Computed values

DD-RSH-CAM predicts that C₃₀H₃₂N₂O₂ (space group #2) (at 1 gigapascals) has a calculated smallest direct gap of 2.290 eV.
evGW0@r2SCAN gives La2ScGaO6 (space group C2/m) a calculated smallest direct gap of 6.172 eV.
HSE gives Al₅GaAs₄Sb₂ (space group #156) (shear strain of +1.8% between the [0001] and [11̄00] directions) a calculated smallest direct gap of 0.572 eV, a ΔE vs. the undeformed cell of 0.814 meV/atom and a tangential stress of 0.570 GPa.
Experiment gives InAs (wurtzite, P63mc) a band gap of 0.48 eV (nanostructure, 10 K, polarized photocurrent spectroscopy). HSE predicts that wurtzite indium arsenide (+3% uniaxial deformation along [0001], cell otherwise fixed) has a calculated smallest direct gap of 0.233 eV.